Formula & Symmetry & System & measured & Functional & Remark & Result \\
\hline
Cd3HgS4 & P-43m & - & - & r2SCAN & - & orientation-averaged phonon thermal conductivity at 300 K 3.013 W/mK; κ$_{l}$,avg (300 K, no isotope scattering) 3.073 W/mK \\
Zn8SeTe7 & P-4m2 & - & - & PBEsol & doubtful & orientation-averaged phonon thermal conductivity at 300 K 12.48 W/mK; lattice thermal conductivity perpendicular to the c axis at 300 K 12.43 W/mK; c-axis phonon thermal conductivity κ$_{ph}$ at T = 300 K 12.56 W/mK; κ$_{l}$,avg (300 K, no isotope scattering) 12.82 W/mK \\
ordered Sc$_{0.8}$Ga$_{0.2}$N & R$\bar{3}$m, no. 166 & - & - & r2SCAN & doubtful & orientation-averaged phonon thermal conductivity at 300 K 10.07 W/mK; c-axis phonon thermal conductivity κ$_{ph}$ at T = 300 K 5.598 W/mK; κ$_{l}$,avg (300 K, no isotope scattering) 10.10 W/mK \\
ordered Mg$_{0.6}$Zn$_{0.4}$O & Immm, no. 71 & under an applied pressure of 6 GPa & - & PET-OMat-S (machine-learned potential) & - & orientation-averaged phonon thermal conductivity at 300 K 11.73 W/mK; κ$_{l}$,avg (300 K, no isotope scattering) 11.99 W/mK \\
ordered Ge$_{0.75}$Sn$_{0.25}$ & R$\bar{3}$m, no. 166 & - & - & PET-OMat-S (machine-learned potential) & metallic, and in good metals electrons carry most of the heat; the lattice part leaves out scattering by electrons, so may be too high & orientation-averaged phonon thermal conductivity at 300 K 17.64 W/mK; lattice thermal conductivity perpendicular to the c axis at 300 K 19.75 W/mK; c-axis phonon thermal conductivity κ$_{ph}$ at T = 300 K 13.43 W/mK; κ$_{l}$,avg (300 K, no isotope scattering) 19.05 W/mK \\
Cu$_{2}$InYO$_{4}$ & P$\bar{3}$m1, no. 164 & (1+1) SL & - & PBEsol & - & orientation-averaged phonon thermal conductivity at 300 K 10.15 W/mK; lattice thermal conductivity perpendicular to the c axis at 300 K 10.35 W/mK; c-axis phonon thermal conductivity κ$_{ph}$ at T = 300 K 9.743 W/mK; κ$_{l}$,avg (300 K, no isotope scattering) 10.23 W/mK \\
ordered Hg$_{0.5}$Zn$_{0.5}$Se & P$\bar{4}$m2, no. 115 & - & - & r2SCAN & - & orientation-averaged phonon thermal conductivity at 300 K 1.838 W/mK; lattice thermal conductivity perpendicular to the c axis at 300 K 2.084 W/mK; c-axis phonon thermal conductivity κ$_{ph}$ at T = 300 K 1.345 W/mK; κ$_{l}$,avg (300 K, no isotope scattering) 1.853 W/mK \\
rhombohedral BaTiO3 & R3m & +1.6% biaxial strain in the (0001) plane & unstrained BaTiO3 (P4mm): thermal conductivity = 6.2 W/(m K) (300 K), thermal conductivity = 4.2 W/(m K) (single crystal, in the basal plane, 295 K, scanning thermal microscopy), thermal conductivity = 2.6 W/(m K) (single crystal, along c, 295 K, frequency-domain thermoreflectance) & PBEsol & doubtful: two programs disagree under PBEsol & orientation-averaged phonon thermal conductivity at 300 K 5.203 W/mK; lattice thermal conductivity perpendicular to the c axis at 300 K 5.307 W/mK; c-axis phonon thermal conductivity κ$_{ph}$ at T = 300 K 4.996 W/mK; κ$_{l}$,avg (300 K, no isotope scattering) 5.218 W/mK \\
GaInPSb & R3m, no. 160 & - & - & r2SCAN & doubtful: two programs disagree under PBEsol; metallic, and in good metals electrons carry most of the heat; the lattice part leaves out scattering by electrons, so may be too high & orientation-averaged phonon thermal conductivity at 300 K 10.02 W/mK; lattice thermal conductivity perpendicular to the c axis at 300 K 10.13 W/mK; c-axis phonon thermal conductivity κ$_{ph}$ at T = 300 K 9.806 W/mK; κ$_{l}$,avg (300 K, no isotope scattering) 10.09 W/mK \\
BiIn$_{2}$P & P$\bar{4}$m2, no. 115 & - & - & r2SCAN & - & orientation-averaged phonon thermal conductivity at 300 K 6.288 W/mK; lattice thermal conductivity perpendicular to the c axis at 300 K 6.779 W/mK; c-axis phonon thermal conductivity κ$_{ph}$ at T = 300 K 5.306 W/mK; κ$_{l}$,avg (300 K, no isotope scattering) 6.294 W/mK \\
ordered Sr$_{0.5}$Ca$_{0.5}$F$_{2}$ & P4/mmm, no. 123 & - & Sr0.5Ca0.5F2 (alloy, Fm-3m): thermal conductivity = 3.38 W/(m K) (295 K) & PBEsol & - & orientation-averaged phonon thermal conductivity at 300 K 4.722 W/mK; lattice thermal conductivity perpendicular to the c axis at 300 K 5.168 W/mK; c-axis phonon thermal conductivity κ$_{ph}$ at T = 300 K 3.829 W/mK; κ$_{l}$,avg (300 K, no isotope scattering) 4.729 W/mK \\
Al$_{2}$BP$_{3}$ & P3m1, no. 156 & +3% uniaxial deformation along [0001] & - & PET-OMat-S (machine-learned potential) & - & orientation-averaged phonon thermal conductivity at 300 K 30.84 W/mK; lattice thermal conductivity perpendicular to the c axis at 300 K 29.79 W/mK; c-axis phonon thermal conductivity κ$_{ph}$ at T = 300 K 32.95 W/mK; κ$_{l}$,avg (300 K, no isotope scattering) 30.95 W/mK \\
α-GeTe & R3m & +2% uniaxial strain along [11-20] & GeTe (R3m): thermal conductivity = 3 W/(m K) (1e+21 carriers per cm³, 300 K, lattice part, pristine, p-type); GeTe (rhombohedral, R3m): thermal conductivity = 8 W/(m K) (300 K, total, p-type with high carrier concentration); unstrained GeTe (R3m): thermal conductivity = 7 W/(m K) (300 K) & PET-OMAD-S (machine-learned potential) & - & orientation-averaged phonon thermal conductivity at 300 K 5.084 W/mK; lattice thermal conductivity perpendicular to the c axis at 300 K 5.219 W/mK; c-axis phonon thermal conductivity κ$_{ph}$ at T = 300 K 4.815 W/mK; κ$_{l}$,avg (300 K, no isotope scattering) 5.202 W/mK \\
ZnBeS$_{2}$ & P$\bar{4}$m2, no. 115 & +3% uniaxial deformation along [001] & - & r2SCAN & - & orientation-averaged phonon thermal conductivity at 300 K 25.15 W/mK; lattice thermal conductivity perpendicular to the c axis at 300 K 28.42 W/mK; c-axis phonon thermal conductivity κ$_{ph}$ at T = 300 K 18.61 W/mK; κ$_{l}$,avg (300 K, no isotope scattering) 27.36 W/mK \\
GaKSi & P$\bar{6}$m2, no. 187 & - & - & r2SCAN & doubtful: two programs disagree under PBEsol & orientation-averaged phonon thermal conductivity at 300 K 9.289 W/mK; lattice thermal conductivity perpendicular to the c axis at 300 K 12.62 W/mK; c-axis phonon thermal conductivity κ$_{ph}$ at T = 300 K 2.618 W/mK; κ$_{l}$,avg (300 K, no isotope scattering) 9.950 W/mK \\
Mg3ZnO4 & P4/nmm & -2.25% biaxial strain in the (001) plane & - & r2SCAN & - & orientation-averaged phonon thermal conductivity at 300 K 24.30 W/mK; lattice thermal conductivity perpendicular to the c axis at 300 K 28.79 W/mK; c-axis phonon thermal conductivity κ$_{ph}$ at T = 300 K 15.33 W/mK; κ$_{l}$,avg (300 K, no isotope scattering) 25.64 W/mK \\
In$_{2}$Sc$_{2}$YN$_{5}$ & R$\bar{3}$m, no. 166 & -1.5% equibiaxial strain in (0001) & - & PET-OMAD-S+D3(BJ) (machine-learned potential) & - & orientation-averaged phonon thermal conductivity at 300 K 12.44 W/mK; lattice thermal conductivity perpendicular to the c axis at 300 K 14.17 W/mK; c-axis phonon thermal conductivity κ$_{ph}$ at T = 300 K 8.989 W/mK; κ$_{l}$,avg (300 K, no isotope scattering) 12.45 W/mK \\
wurtzite CdS & - & - & thermal conductivity = 16 W/(m K) (300 K), thermal conductivity = 14 W/(m K) (greenockite, in the basal plane), thermal conductivity = 0.2 W/(cm K) (wurtzite, along c) & PBEsol & - & orientation-averaged phonon thermal conductivity at 300 K 14.26 W/mK; lattice thermal conductivity perpendicular to the c axis at 300 K 13.87 W/mK; c-axis phonon thermal conductivity κ$_{ph}$ at T = 300 K 15.05 W/mK; κ$_{l}$,avg (300 K, no isotope scattering) 15.00 W/mK \\
CaO$_{2}$ & Immm, no. 71 & -1.5% equibiaxial strain in (100) & - & PET-OMat-S (machine-learned potential) & - & orientation-averaged phonon thermal conductivity at 300 K 12.45 W/mK; κ$_{l}$,avg (300 K, no isotope scattering) 12.57 W/mK \\
AlPtHfLi & F$\bar{4}$3m, no. 216 & - & - & r2SCAN & - & orientation-averaged phonon thermal conductivity at 300 K 18.65 W/mK; κ$_{l}$,avg (300 K, no isotope scattering) 19.08 W/mK \\
Bi$_{3}$Ga$_{4}$As & R3m, no. 160 & - & - & PET-OMAD-S (machine-learned potential) & metallic, and in good metals electrons carry most of the heat; the lattice part leaves out scattering by electrons, so may be too high & orientation-averaged phonon thermal conductivity at 300 K 4.580 W/mK; lattice thermal conductivity perpendicular to the c axis at 300 K 4.873 W/mK; c-axis phonon thermal conductivity κ$_{ph}$ at T = 300 K 3.995 W/mK; κ$_{l}$,avg (300 K, no isotope scattering) 4.597 W/mK \\
ordered Si$_{0.4}$Ge$_{0.6}$ & R3m, no. 160 & - & - & PET-OMAD-S (machine-learned potential) & - & orientation-averaged phonon thermal conductivity at 300 K 38.47 W/mK; lattice thermal conductivity perpendicular to the c axis at 300 K 44.23 W/mK; κ$_{l}$,avg (300 K, no isotope scattering) 43.91 W/mK \\
ScInCu$_{2}$O$_{4}$ & C2/m, no. 12 & - & - & PET-OMAD-S (machine-learned potential) & - & orientation-averaged phonon thermal conductivity at 300 K 8.794 W/mK; κ$_{l}$,avg (300 K, no isotope scattering) 8.833 W/mK \\
InGaAl2N4 & R-3m & -2% uniaxial strain along [0001] & - & PET-OMAD-S+D3(BJ) (machine-learned potential) & - & orientation-averaged phonon thermal conductivity at 300 K 14.36 W/mK; lattice thermal conductivity perpendicular to the c axis at 300 K 15.76 W/mK; c-axis phonon thermal conductivity κ$_{ph}$ at T = 300 K 11.56 W/mK; κ$_{l}$,avg (300 K, no isotope scattering) 14.42 W/mK \\